formula & symmetry & case & theory & remark & result & lab value \\
\hline
Li$_{2}$InBiS$_{4}$ & C2/m, #12 & - & mBJ & - & hole effective mass (harmonic mean over directions) 0.684 m_e & - \\
Pt & Fm-3m & - & GFN1-xTB (tight binding) & - & C11 199.2 GPa; C12 191.2 GPa; C44 -28.29 GPa & C11 = 348.7 GPa (single crystal, 300 K, inelastic X-ray scattering), C12 = 254 GPa (fcc), C44 = 76.5 GPa (single crystal, 300 K) \\
L12 MgAg$_{3}$ & - & ε$_{biax}$ = +1.5% in the (001) plane & EAM (force field) & without LO-TO splitting & highest-frequency Γ mode without LO–TO splitting 277 cm^-1 & - \\
B2 YZn & Pm-3m & -2% biaxial strain in the (111) plane & DFT-r2SCAN & - & mean atomic volume 22.0 Å3/atom & unstrained YZn (Pm-3m): volume = 22.56 Å³/atom (diffraction) \\
Nb$_{2}$C & Pnma, #62 & -1.6% axial strain in the [010] direction & MACE-MPA-0 (machine-learned potential) & - & mean atomic volume 13.9 Å3/atom & - \\
ordered W$_{0.5}$Mo$_{0.5}$Al$_{5}$ & P312, #149 & P = 16 GPa & DFT-PBE & - & volume change -9.913 % & - \\
Ag2PdSn & P3m1 & - & WC & doubtful: it includes the strain energy of another functional's geometry & ΔE$_{f}$ -0.02 eV per atom & - \\
Rb2Sn2O5 & P4/mmm & - & DFT-PBEsol & - & DOS near E$_{F}$ (about ±0.2 eV) 0.112 states/eV per atom & - \\
AgTaO$_{3}$ & R$\bar{3}$c, #167 & - & GLLB-SC & - & calculated energy gap 4.13 eV & - \\
GaAlNAs & P3m1, #156 & ε$_{biax}$ = -2.4% in the (0001) plane & PET-MAD-S 1.6 (machine-learned potential) & - & mean atomic volume 15.9 Å3/atom & - \\
spinel FeNi$_{2}$S$_{4}$ & - & ε$_{biax}$ = +0.75% in the (111) plane & CHGNet 0.3.0 (machine-learned potential) & - & mean atomic volume 14.8 Å3/atom & unstrained FeNi2S4 (Fd-3m): volume = 15.14 Å³/atom (diffraction) \\
ordered In$_{0.5}$Ga$_{0.5}$S & - & 2D form, biaxially strained in plane by +1% & DFT-HSE06 & doubtful & valence band maximum below the vacuum level 7.00 eV & - \\
TiSTe & P63mc & on the lattice of MoSTe & PBE+D3(BJ) & - & average nearest-neighbor distance 2.507 Å; mean distance between the titanium site and the 6 closest atoms 2.576 Å & - \\
YGe$_{2}$TaO$_{6}$ & Fm$\bar{3}$m, #225 & - & DFT-PBE & doubtful & hole effective mass (harmonic mean over directions) 1.659 m_e & - \\
La$_{2}$FeAlO$_{6}$ & Fm$\bar{3}$m, #225 & P = 5 GPa & DFT-r2SCAN & - & highest spin moment of any atom 3.889 μ_B & - \\
HfMoN$_{2}$ & P$\bar{6}$m2, #187 & - & PET-OMat-S (machine-learned potential) & - & bulk modulus B$_{0}$ 286 GPa & - \\
LaTaO$_{4}$ & P2/c, #13 & - & DFT-r2SCAN & - & CBM effective mass 1.62 m_e & - \\
YPdSn & F$\bar{4}$3m, #216 & - & DFT-PBEsol & - & C44 23.00 GPa; Poisson's ratio (Hill) 0.358; longitudinal sound speed in the polycrystalline material 4.208 km s⁻¹; transverse acoustic velocity v$_{T}$ in polycrystalline form 1.977 km s⁻¹; θ$_{D}$^el 231.5 K & - \\
CsRbCu2Hf2N4 & I-42m & +1% biaxial strain in the (001) plane & optB88-vdW & - & mean atomic volume 19.4 Å3/atom & - \\
NiAs-type MnSb & P6$_{3}$/mmc, #194 & - & DFT-r2SCAN & not the ground state & magnetic moment 0.00 Bohr magnetons per atom & saturation moment per atom = 1.75 μB \\
Fe$_{4}$Ni$_{3}$ & Immm, #71 & ε$_{biax}$ = -1.2% in the (001) plane & DFT-PBEsol & - & magnetic moment 1.70 Bohr magnetons per atom & - \\
GaIn$_{2}$As$_{3}$ & Cmcm, #63 & P = 6 GPa & DFT-PBE & - & crystal density 7.008 g/cm3; average nearest-neighbor distance 2.677 Å; mean distance between the indium site and the 5 closest atoms 2.759 Å & - \\
Zr2NbN3 & P-3m1 & - & DFT-PBE & - & lattice parameter a 3.212 Å; lattice parameter c 7.825 Å; crystal density 7.536 g/cm3; average nearest-neighbor distance 2.258 Å; d$_{min}$(Nb–first shell) 2.241 Å; longest Nb–neighbour distance in the first coordination sphere 2.241 Å & - \\
hexagonal CuSe & - & ε$_{biax}$ = +2.4% in the (0001) plane & revPBE & - & calculated energy gap 0.00 eV & - \\